Simulation summary

With PET-OMat-S (machine-learned potential), we obtain for hexagonal Mg$_2$RhAl$_3$ (space group P6$_3$/mmc) (remark: without LO-TO splitting) a highest phonon wavenumber at q = 0 (without LO–TO splitting) of 467 cm^-1.

Calculations on Ga3AlBSb5 (space group Imm2) with PET-MAD-S 1.6 (machine-learned potential) yield a volume per atom of 26.6 Å³ per atom.

Calculations on cubic CoPdNi$_4$ (space group F$\bar{4}$3m) with r²SCAN yield a volume per atom of 11.7 Å³ per atom.

Calculations on trigonal Hf$_2$Ru (space group P$\bar{3}$m1) with GGA-PBEsol yield an a of 4.675 Å, a cell length c of 5.650 Å, a mass density of 14.23 g cm⁻³ and an average nearest-neighbour interatomic distance of 2.771 Å.

With r2SCAN+SOC, we obtain for hexagonal Ta$_3$GaC$_2$ (space group P6$_3$/mmc) a volume per atom of 13.1 Å³ per atom.

With SevenNet-l3i5 (machine-learned potential), we obtain for monoclinic Sr$_2$Sb$_5$As (space group Cm) an isotropic shear modulus μ (Hill approximation) of 10.13 GPa, a Hill-averaged Young's modulus of 27.41 GPa, a max. Γ phonon freq. (computed cell) of 162.9 cm^-1, an excess enthalpy over a mechanical mixture of C2/m SrSb$_3$ and C2/m SrAs$_3$ of 14.30 meV/atom, a ν$_H$ of 0.352 and a longitudinal sound speed in the polycrystalline material of 2.881 km s⁻¹.

With PET-MAD-S 1.6 (machine-learned potential), we obtain for trigonal Ti$_2$Si$_3$C$_5$ (space group P3m1) a volume per atom of 11.4 Å³ per atom.

Calculations on monoclinic GaAlSSe$_2$ (space group Cc) (-3% (001) biaxial strain) with HSE yield a distance from Al to its farthest first-shell neighbor of 2.430 Å and a perpendicular strain ε$_⊥$ along the (001) normal of 0.812 %.

Calculations on orthorhombic zinc metasilicate (space group Amm2) with r²SCAN yield a calculated smallest direct gap of 3.493 eV.

With r²SCAN, we obtain for VZr2CN2 (space group Imm2) a volume per atom of 11.3 Å³ per atom.

With r2SCAN+D3(BJ)-ATM, we obtain for Ti2VSi3 (space group Amm2) (at 4 GPa) a DOS near E$_F$ (about ±0.2 eV) of 0.532 states/eV per atom.

With r2SCAN+D4, we obtain for hexagonal barium zinc oxysulfide (space group P6$_3$mc) a volume per atom of 21.2 Å³ per atom. As measured, BaZnOS (Cmcm) has a volume of 19.47 Å³/atom (240 K, diffraction).